Calculations on the tetragonal PdRh<sub>4</sub>Ti<sub>5</sub>(101) surface (P4/mmm) (film thickness 11.5 Å) with HISS yield a calculated band gap E<sub>g</sub> of 0.00 eV.

With r2SCAN+rVV10, we obtain for an Al dopant on a W site in 2H-tungsten ditelluride (substitution level 1/8) (remark: doubtful) a substitution energy E<sub>sub</sub> of 1.73 eV.

With PET-OMat-S (machine-learned potential), we obtain for the rhombohedral InCu<sub>2</sub>IrSc<sub>4</sub>(11-20) surface (R-3m) (film thickness 9.3 Å) a surface energy γ of 1.12 J/m^2.

Calculations on a neutral Y antisite on the Pd site (next to 3 Tl and 6 Y) in trigonal TlPdY (P31m) (periodic cell with 27 atoms) with HSE06 hybrid DFT yield an electronic DOS in a window of about ±0.4 eV centered on the Fermi energy of 0.474 states/eV per atom.

Calculations on the (110) surface of wolframite-type MgMoO4 (P2/c) (10.9 Å film) with HISS yield a calculated band gap E<sub>g</sub> of 4.95 eV. When MgMoO4 (C2/m) is measured, the optical gap is 4.97 eV (the energy at which the edge's Urbach tails converge, from 100 to 500 K, by optical absorption, on a single crystal).

With N12, we obtain for the rhombohedral MoZr<sub>2</sub>HfC<sub>4</sub>(11-20) surface (R3m) (film thickness 6.5 Å) a work function Φ of 2.98 eV.

With PET-MAD-S 1.6 (machine-learned potential), we obtain for a Sn dopant on a Ge site (9-fold site) in hexagonal Ni<sub>6</sub>ScGe<sub>4</sub> (P-6m2) (substitution level 1/12) a substitution energy E<sub>sub</sub> of 1.14 eV.

With PET-OMAD-S (machine-learned potential), we obtain for K3InBr4 (I4/mmm) a K<sub>0</sub> of 16 GPa.

Calculations on the (010) surface of Ba2CoN2 (C2/m) (11.2 Å film) with r2SCAN meta-GGA (remark: doubtful: the cells may be in different spin or electronic states, so their differences needn't come from the stated change) yield a net magnetic moment μ of 0.23 Bohr magnetons per atom.

Calculations on a neutral H interstitial defect in trigonal Zn<sub>4</sub>HgCdS<sub>6</sub> (P3m1) (periodic cell with 36 atoms) with sX-LDA (remark: doubtful) yield a net magnetic moment of the simulation cell (spin only) of 0.500 μ_B and a largest single-site spin moment (m<sub>max</sub>) of 0.123 μ_B.

With r2SCAN+D3(BJ), we obtain for a 2D form of monoclinic ReMoS<sub>3</sub>Se (P2/m) (3-layer slab) a mean NN distance of 2.399 Å, a thickness excluding van der Waals radii of 15.75 Å and an average interlayer spacing of 6.248 Å.

With r2SCAN meta-GGA, we obtain for monoclinic Si<sub>3</sub>CO<sub>8</sub> (C2) (remark: doubtful) a hole effective mass m<sub>h</sub>* harmonically averaged over directions of 5.406 m_0.

Calculations on the monoclinic Hg<sub>2</sub>SnCs<sub>2</sub>Te<sub>4</sub>(010) surface (C2/m) (film thickness 7.0 Å) with DFT (PBEsol) yield a surface energy γ of 0.22 J/m^2.

With PET-OMat-S (machine-learned potential), we obtain for the tetragonal Ru<sub>5</sub>Nb<sub>2</sub>Ti<sub>3</sub>(101) surface (P4/mmm) (film thickness 6.0 Å) a surface energy γ of 2.60 J/m^2.

Calculations on a neutral S antisite on the Bi site in triclinic BiSrBS<sub>4</sub> (P-1) (periodic cell with 28 atoms) with HSE06 hybrid DFT yield a calculated occupied-unoccupied gap of 1.142 eV, a net magnetic moment of the simulation cell (spin only) of 1 μ_B and a largest single-site spin moment (m<sub>max</sub>) of 0.246 μ_B.

With r2SCAN meta-GGA, we obtain for a Pt dopant on a Ni site in wolframite nickel tungstate (substitution level 1/4) (remark: doubtful: the moment doesn't fit the electron count, so bands are partly filled on this k-mesh) a net magnetic moment of the simulation cell (spin only) of 4.291 μ_B and a largest single-site spin moment (m<sub>max</sub>) of 1.643 μ_B.